Computed values

r2SCAN+SOC run on Sr₂YAgTe₄ (space group P2/m, No. 10) finished: volume = 33.3 Å³ per atom
r2SCAN run on VW₂B₂ (space group P4/mbm, No. 127) finished: volume = 10.8 Å³ per atom
PBEsol run on Mg₂Hf₂Ti (space group I4/mmm, No. 139) finished: volume = 20.7 Å³ per atom
HSEsol run on alpha-VIr, [100] axis strained uniaxially by -1.5% finished: volume = 13.1 Å³ per atom [experiment: unstrained VIr (Cmmm): volume 13.67 Å³/atom (diffraction)]
HSE06 run on Pd₂PtSn (space group P4/mmm, No. 123) finished: volume = 16.0 Å³ per atom
HSEsol run on Li3VS3Se (space group R3m) finished: volume = 26.2 Å³ per atom
PBEsol run on ZrNb (space group P4/nmm, No. 129) finished: volume = 19.8 Å³ per atom
MACE-MPA-0 (machine-learned potential) run on Ti₂Pt₂GeSi (space group R3m, No. 160) finished: volume = 17.5 Å³ per atom
HSE06 run on MgSi₂ (space group R3̄m, No. 166) finished: volume = 19.2 Å³ per atom
PET-OMAD-S (machine-learned potential) run on chalcopyrite Ga₀.₅Al₀.₅P finished: volume = 20.3 Å³ per atom
HISS run on Ga₄Al₂SbAs₅ (space group C2, No. 5) finished: volume = 19.1 Å³ per atom
HSE06 run on CaYIr₃Rh (space group R3m, No. 160) finished: volume = 17.6 Å³ per atom
PBEsol run on HfNi₂Si₂ (space group I4/mmm, No. 139), under an applied pressure of 20 GPa finished: volume = 12.1 Å³ per atom
rVV10 run on AuPSe₂ (space group Pm, No. 6) finished: volume = 25.6 Å³ per atom
r2SCAN run on In₃BN₃P (space group P3m1, No. 156) finished: volume = 14.8 Å³ per atom
PET-OMAD-S (machine-learned potential) run on NaSe (space group P6₃/mmc, No. 194) finished: volume = 24.7 Å³ per atom
r2SCAN+SOC run on Na2ScInI6 (space group R3) finished: volume = 39.6 Å³ per atom
HSEsol run on CrHfAs₂ (space group P3̄m1, No. 164), ε_biax = +2% in the (0001) plane finished: volume = 18.5 Å³ per atom
rVV10 run on WTiMo2Te8 (space group Pmm2) finished: volume = 26.9 Å³ per atom
PET-OMat-S (machine-learned potential) run on HfNb3C4 (space group Pm-3m) finished: volume = 11.7 Å³ per atom
vdW-DF3-opt1 run on NaIBr2 (space group C2/m) finished: volume = 35.4 Å³ per atom
PBEsol+SOC run on HfAl₂Si (space group I4̄m2, No. 119) finished: volume = 16.0 Å³ per atom
PBEsol run on B11 AgTi finished: volume = 16.6 Å³ per atom [experiment: AgTi (P4/mmm): volume 17.17 Å³/atom (diffraction)]
HSE06 run on Pd₂CuZn (space group C2/m, No. 12) finished: volume = 14.1 Å³ per atom